First-principles data

[PBEsol] CuZrSiAs (P4/nmm): volume = 16 Å³ per atom
[r2SCAN] BaMnB2O6 (R-3): volume = 12 Å³ per atom
[r2SCAN+U] CrUO6 (P42/mmc), no spin: volume = 24 Å³ per atom
[r2SCAN+U] Ga4VO8 (C2/m): volume = 11 Å³ per atom
[PBE] NaC (I41/acd): volume = 18 Å³ per atom [lab value: volume = 18.29 Å³/atom (diffraction)]
[r2SCAN] Fe2ReO6 (P42/mnm): volume = 10 Å³ per atom
[r2SCAN] Co6Fe16Y7 (Fm-3m): volume = 16 Å³ per atom
[r2SCAN] FeNa3O4 (Pmn21): volume = 12 Å³ per atom
[r2SCAN] ordered Na0.25Li0.75N (Cmmm), no spin: volume = 9 Å³ per atom
[PBE] La2MgNiO6 (R-3): volume = 12 Å³ per atom
[HSE06] CuMn2NaAs2 (I41md): volume = 20 Å³ per atom
[r2SCAN] GaCuU (P63mc): volume = 19 Å³ per atom
[r2SCAN+rVV10] RuAgF6 (P42/mcm): volume = 13 Å³ per atom
[r2SCAN+rVV10] CsNa2Sb (Pmmn): volume = 38 Å³ per atom
[r2SCAN+U] ZrCdF6 (Fm-3m): volume = 19 Å³ per atom
[r2SCAN+D3] MgF2·4H2O (C2/m): volume = 9 Å³ per atom
[r2SCAN] Tl3Pd11Gd2 (Pmmm): volume = 17 Å³ per atom
[r2SCAN] RuMn3Ca4Si4 (P-4m2): volume = 20 Å³ per atom
[r2SCAN] Cd2Rh3Sr (P6/mmm): volume = 20 Å³ per atom
[HSE06+D3] TlAsO2 (Cc): volume = 18 Å³ per atom
[PBE] Zn2Eu2As3 (C2/m): volume = 23 Å³ per atom [lab value: volume = 23.24 Å³/atom (173 K, diffraction)]
[r2SCAN] SnFeSr2O6 (P4/mmm): volume = 12 Å³ per atom
[r2SCAN] LiNbO3-type NiPbO3: volume = 12 Å³ per atom
[r2SCAN+rVV10] CoRbBr3 (P63/mmc): volume = 29 Å³ per atom